First-principles data

Task: estimate the rev-vdW-DF2 result for NbZrSTe3 in #156.
Answer: volume 27 Å³/atom

Task: estimate the optPBE-vdW result for platinum niobium telluride (PtNb2Te6) in #12 (at 2 GPa).
Answer: volume 27 Å³/atom

Q: What does CHGNet 0.3.0 (machine-learned potential) give for Ti6C5S in #12 (at 6 GPa)?
A: The volume is 11 Å³/atom.

Task: estimate the r²SCAN result for MgHgGe2P4 in I-4.
Answer: volume 22 Å³/atom

Q: What does EAM (force field) give for the W-Ni compound WNi3 in #11 (remark: doubtful: it relaxed to a cell whose proportions differ from the given one's by over 8%)?
A: The volume is 12 Å³/atom.

Task: estimate the GFN1-xTB (tight binding) result for Ga4NPAs2 in #115.
Answer: volume 20 Å³/atom

Task: estimate the BEEF-vdW result for C10H8BCl2N2 in P-1.
Answer: volume 12 Å³/atom
When it is measured, the volume is 11.18 Å³/atom (100 K, diffraction).

Task: estimate the HSE06 result for the Ti-Ru-Ni-Bi compound Ti2RuNiBi2 in #122 (ε_biax = -0.8% in the (001) plane).
Answer: volume 19 Å³/atom

Task: estimate the r²SCAN result for Ta6MoCo5 in Immm (remark: not the ground state).
Answer: volume 15 Å³/atom

Q: What does r²SCAN give for the Zr-Pd-Cu-In compound ZrPdCuIn in #216?
A: The volume is 17 Å³/atom.

Q: What does MACE-MPA-0 (machine-learned potential) give for Bi2Te3 in R-3m (at 2 GPa)?
A: The volume is 32 Å³/atom.
As measured, Bi2Te3 (R-3m) at ambient pressure has a volume of 33.95 Å³/atom (diffraction).

Task: estimate the MACE-MPA-0 (machine-learned potential) result for ruthenium oxide (RuO2) in #12.
Answer: volume 12 Å³/atom
Experimentally, RuO2 (P42/mnm) has a volume of 10.46 Å³/atom (diffraction).

Task: estimate the r2SCAN+rVV10 result for GeSe in #139.
Answer: volume 24 Å³/atom
Experiment gives GeSe (Pnma) a volume of 22.57 Å³/atom (diffraction).

Task: estimate the PET-OMat-S (machine-learned potential) result for scandium rhodium cobalt silicide (ScRhCoSi2) in #5 (uniaxially strained by -1% along [100]).
Answer: volume 15 Å³/atom

Q: What does r²SCAN give for Sn3Si7 in Cm?
A: The volume is 24 Å³/atom.

Q: What does HSE06 give for barium germanide (BaGe2) in #191?
A: The volume is 28 Å³/atom.
As measured, BaGe2 (I41/amd) has a volume of 27.93 Å³/atom (diffraction).